Calculated properties

monoclinic Na2N2Cl (C2/m) by r2SCAN meta-GGA => lattice constant a 6.680 Å, lattice constant b 3.748 Å, lattice constant c 7.229 Å, density 2.176 g/cm³, mean distance to the nearest neighbour 1.980 Å, mean distance from Na to its 8 nearest neighbours 2.690 Å
tetragonal ZnTl2Se4 (I-4) by PET-OMAD-S (machine-learned potential) => volume 27 Å³/atom
orthorhombic Sn3Si6C (Imm2) by PET-OMat-S (machine-learned potential) => formation energy 0.3 eV/atom
3C-Ag, ε_[110] = -2%, uniaxial by SCC-DFTB (tight binding) => volume 19 Å³/atom; vs expt.: unstrained Ag (Fm-3m): volume = 16.87 Å³/atom (diffraction)
tetragonal Rb2TeO2F4 (I4/m), ε_[001] = -0.8%, uniaxial by r2SCAN meta-GGA => lowest optical phonon at the zone centre (negative if imaginary) 56.79 cm⁻¹, mean electronic relative permittivity 2.120, long-wavelength refractive index (mean over directions) 1.456, birefringence (extraordinary less ordinary index) 0.044
tetragonal W2Ni4Al3Ge3 (I4/mmm) by r2SCAN meta-GGA => density of states within about 0.4 eV of the Fermi level 0.505 states/eV per atom
tetragonal Ba3Sc2Cu2O5Te2 (I4/mmm) by HISS (remark: without LO-TO splitting) => highest zone-center phonon frequency 752 cm-1
cubic Cs2SrCaBr6 (Fm-3m) by MACE-MPA-0 (machine-learned potential) => bulk modulus 19 GPa